DFT results

monoclinic Cs3Nb2AsSe11 in Cc, structure relaxed with r2SCAN+rVV10 by G0W0 and the Bethe-Salpeter equation, for the lowest exciton, which may be dark or indirect (remark: estimated for the indirect exciton, with the direct one at 1.93 eV) -> calculated Eg (optical) 1.83 eV
delta-erbium(III) sulfide in P2_1/m, r²SCAN-relaxed geometry by G0W0 and the Wannier-Mott model, for the lowest exciton, which may be dark or indirect (remark: with the binding by the Wannier–Mott model; 4f levels left out) -> calculated Eg (optical) 2.79 eV [experimental value: band gap 2.58 eV (monoclinic, single crystal)]
monoclinic Rb3Ta2AsS11 in Cc, structure relaxed with r2SCAN+rVV10 by G0W0 and the Bethe-Salpeter equation, for the lowest exciton, which may be dark or indirect (remark: estimated for the indirect exciton, with the direct one at 2.57 eV) -> calculated Eg (optical) 2.50 eV [experimental value: optical gap 2.21 eV (powder, electronic absorption spectroscopy)]
monoclinic Li2MoO3(TeO3) in P2_1/c, r²SCAN-relaxed geometry by r2SCAN with independent particles and HSE06's gap, where absorption reaches 1 per μm (remark: by direct transitions alone, 0.15 eV above the indirect gap) -> calculated Eg (optical) 4.41 eV
α-tin selenide, structure relaxed with r2SCAN+rVV10 by r2SCAN+rVV10 with independent particles and HSE06's gap, where absorption reaches 1 per μm (remark: by direct transitions alone, 0.37 eV above the indirect gap) -> calculated Eg (optical) 1.41 eV [experimental value: band gap 0.9 eV (Pnma, indirect)]
monoclinic nickel phosphorus trisulfide in C2/m, structure relaxed with r2SCAN+rVV10 by r2SCAN+rVV10 with independent particles and HSE06's gap, where absorption reaches 1 per μm (remark: by direct transitions alone, 0.08 eV above the indirect gap) -> calculated Eg (optical) 3.02 eV [experimental value: band gap 1.6 eV (monoclinic, approximate)]
monoclinic manganese phosphorus trisulfide in C2/m, structure relaxed with r2SCAN+rVV10 by r2SCAN+rVV10 with independent particles and HSE06's gap, where absorption reaches 1 per μm (remark: by direct transitions alone, 0.12 eV above the indirect gap) -> calculated Eg (optical) 3.05 eV [experimental value: band gap 3.0 eV (monoclinic)]
monoclinic KEuPSe4 in P2_1/m, structure relaxed with r2SCAN+rVV10 by r2SCAN+rVV10 with independent particles and HSE06's gap, where absorption reaches 1 per μm -> calculated Eg (optical) 1.62 eV [experimental value: optical gap 1.88 eV (at an unstated temperature)]
cubic rubidium hexabromostannate, structure relaxed with r2SCAN+rVV10 by G0W0 and the Bethe-Salpeter equation, for the lowest exciton, which may be dark or indirect -> calculated Eg (optical) 2.95 eV
orthorhombic RbPSe6 in Pca2_1, structure relaxed with r2SCAN+rVV10 by G0W0 and the Bethe-Salpeter equation, for the lowest exciton, which may be dark or indirect -> calculated Eg (optical) 2.62 eV
monoclinic sodium cadmium tin sulfide Na2CdSnS4 in C2, structure relaxed with r2SCAN+rVV10 by r2SCAN+rVV10 with independent particles and HSE06's gap, where absorption reaches 1 per μm -> calculated Eg (optical) 3.05 eV
Ruddlesden-Popper strontium orthotitanate in I4/mmm, r²SCAN-relaxed geometry by r2SCAN with independent particles and HSE06's gap, where absorption reaches 1 per μm (remark: by direct transitions alone, 0.32 eV above the indirect gap) -> calculated Eg (optical) 3.84 eV [experimental value: band gap 3.5 eV (powder, UV-Vis against BaSO4)]
K2Hg3Sn2S8 in Aea2, on the r2SCAN+rVV10 structure by G0W0 and the Bethe-Salpeter equation, for the lowest exciton, which may be dark or indirect (remark: estimated for the indirect exciton, with the direct one at 2.94 eV) -> calculated Eg (optical) 2.23 eV [experimental value: band gap 2.39 eV (α, orthorhombic)]
wurtzite CdSe in P63mc, on the r2SCAN+rVV10 structure by G0W0 and the Wannier-Mott model, for the lowest exciton, which may be dark or indirect (remark: with the binding by the Wannier–Mott model) -> calculated Eg (optical) 1.80 eV [experimental value: band gap 1.7 eV (300 K)]
orthorhombic Rb3Ti3O(PO4)3(P2O7) in Pca2_1, r²SCAN-relaxed geometry by r2SCAN with independent particles and HSE06's gap, where absorption reaches 1 per μm -> calculated Eg (optical) 4.60 eV [experimental value: band gap 3.54 eV (orthorhombic, UV-Vis diffuse reflectance)]
monoclinic europium(III) tungstate in C2/c, r²SCAN-relaxed geometry by r2SCAN with independent particles and HSE06's gap, where absorption reaches 1 per μm -> calculated Eg (optical) 3.31 eV